Na₂Tl₂Se₅S [Cm] by hybrid DFT (HSE06) (remark: doubtful: it includes the strain energy of another functional's geometry) => ΔH_mix relative to NaTlS₃ (Cm) and NaTlSe₃ (Cm) 2.248 meV per atom
Mg₂CdZnTe₄ [P3m1] by DFT (PBEsol) (remark: doubtful) => average high-frequency dielectric constant 7.100, mean κ_lat (T = 300 K) 4.104 W m⁻¹ K⁻¹, phonon thermal conductivity κ_ph in the plane normal to c at 300 K 4.508 W m⁻¹ K⁻¹, κ_L,c(300 K) 3.294 W m⁻¹ K⁻¹, mean phonon thermal conductivity κ_ph at 300 K, excluding phonon-isotope scattering 4.197 W m⁻¹ K⁻¹, long-wavelength refractive index n_∞ averaged over polarisation directions 2.664
In₃AlO₆ [P6̄m2], uniaxially strained by +0.8% along [112̄0] by evGW0@r²SCAN => computed minimum vertical band gap 3.303 eV
Cs₄RbCuO₂S [P4/mmm] by DFT (PBEsol) (remark: doubtful) => average high-frequency dielectric constant 3.602, long-wavelength refractive index n_∞ averaged over polarisation directions 1.898
PtPdSi [P4/nmm] by DFT (PBEsol) => electronic DOS in a window of about ±0.2 eV centered on the Fermi energy 0.147 states/eV per atom, VRH shear modulus G 52.11 GPa, Young's modulus E in the Hill approximation 144.7 GPa, elastic stiffness constant C11 258.3 GPa, elastic stiffness constant C12 191.7 GPa, elastic stiffness constant C13 166.0 GPa
In3AsO4 [P63] by DFT-LDA (remark: doubtful: it includes the strain energy of another functional's geometry) => formation energy from the elements -1.11 eV per atom
φ-AgIn2 [I4/mcm] by HISS => electronic DOS in a window of about ±0.4 eV centered on the Fermi energy 0.315 states/eV per atom
TiPt₂S₂Se₄ [P3m1], -1.5% isotropic strain within the (0001) plane by r²SCAN+D3(BJ)-ATM (remark: doubtful: the gap is so narrow that the bands may be crossed or inverted) => computed band gap 0.10 eV
BaFe₂PAs [I4mm] by r²SCAN+rVV10 => volume 18.3 Å³/atom
fluorite-type platinum dialuminide by DFT-LDA => lowest Γ-point phonon frequency excluding acoustic modes (imaginary reported as negative) 243.4 cm-1
iron disilicide [P4/mmm], biaxially strained by -2.4% in the (001) plane, cell otherwise fixed by DFT (r2SCAN) => lowest Γ-point phonon frequency excluding acoustic modes (imaginary reported as negative) 252.3 cm-1
calcium orthovanadate [C2/m] by r²SCAN+D3(BJ) => volume 12.7 Å³/atom
Ca₂LaSi₆ [P6/mmm] by DFT (r2SCAN) => formation energy from the elements -0.45 eV per atom
AgInCl₃Br [P1] by evGW0@r²SCAN => computed minimum vertical band gap 5.148 eV
SrEuPt2Ge6 [Amm2] by DFT (PBEsol) => formation energy from the elements -0.70 eV per atom
AlCu [P2₁/m] by DFT (r2SCAN) => volume 13.3 Å³/atom [experimental value: AlCu (C2/m): volume = 14.03 Å³/atom (diffraction)]
BaAu₂GaGe [I4̄m2] by rev-vdW-DF2 => electronic DOS in a window of about ±0.2 eV centered on the Fermi energy 0.475 states/eV per atom, VRH shear modulus G 23.99 GPa, Young's modulus E in the Hill approximation 64.07 GPa, elastic stiffness constant C11 104.7 GPa, elastic stiffness constant C12 36.89 GPa, elastic stiffness constant C13 54.82 GPa
CaMgGa₃ [I4̄m2] by MS2 => computed band gap 0.00 eV
La₄Ga₂N [I4/mmm] by DFT (PBEsol) => bulk modulus K 59 GPa
Ba2Mg3In [R-3m], on the lattice of Ba2Mg3Al by OFR2 => electronic DOS in a window of about ±0.2 eV centered on the Fermi energy 0.820 states/eV per atom
Fe₆Co₄NiPd [C2/m] by PBEsol+DMFT => maximum long-time d-shell magnetic moment in the paramagnetic phase 2.314 μ_B, largest unscreened (instantaneous) d-shell local moment 2.620 μ_B
GaAlAs₂ [P2/m] by PET-OMAD-S (machine-learned potential) (remark: without LO-TO splitting) => highest Γ-point phonon frequency 384 cm-1
Sc₆Al₂CN [Fm3̄m], uniaxially strained by -1.2% along [111] by DFT (PBEsol) => electronic DOS in a window of about ±0.2 eV centered on the Fermi energy 0.327 states/eV per atom, energy relative to the unstrained structure 1.631 meV per atom, uniaxial stress (+ tensile, − compressive) -2.540 GPa
Ti₄B₃C [Cm] by SevenNet-l3i5 (machine-learned potential) (remark: doubtful: the cell and its end members may not have kept one structure) => ΔH_mix relative to TiB (Cmcm) and TiC (Cmcm) 71.87 meV per atom
Zr₃S₄Te₂ [P3̄m1], biaxially strained by +1% in the (0001) plane, cell otherwise fixed by rVV10 => computed band gap 0.00 eV
Mg₃ZnO₄ [P6̄m2], -0.75% isotropic strain within the (0001) plane by PET-OMat-S (machine-learned potential) => energy relative to the unstrained structure 0.962 meV per atom, mean biaxial stress (tension positive) -1.827 GPa
K₂MgGeSe₄ [I4̄2m], +2.4% isotropic strain within the (110) plane by DFT (PBEsol) => lowest Γ-point phonon frequency excluding acoustic modes (imaginary reported as negative) 75.47 cm-1, average high-frequency dielectric constant 5.382, long-wavelength refractive index n_∞ averaged over polarisation directions 2.320
CsKTe [P4₂/mmc] by DFT (r2SCAN) => effective mass of electrons 0.33 m₀
Mn3FeNi2 [P4/mmm] by MEAM (force field) (remark: doubtful: it relaxed to a cell whose proportions differ from the given one's by over 8%) => lowest Γ-point phonon frequency excluding acoustic modes (imaginary reported as negative) 131.8 cm-1
SrPdO3 [P63mc] by DFT (PBEsol) => volume 13.7 Å³/atom
La₄NiIn₃ [Pmm2] by DFT-LDA => electronic DOS in a window of about ±0.2 eV centered on the Fermi energy 1.052 states/eV per atom
BaSr₂ZrAl₂O₉ [P3̄m1], -0.5% isotropic strain within the (0001) plane by DFT (PBEsol) => electronic DOS in a window of about ±0.4 eV centered on the Fermi energy 0.630 states/eV per atom, energy relative to the unstrained structure 0.557 meV per atom, mean biaxial stress (tension positive) -1.461 GPa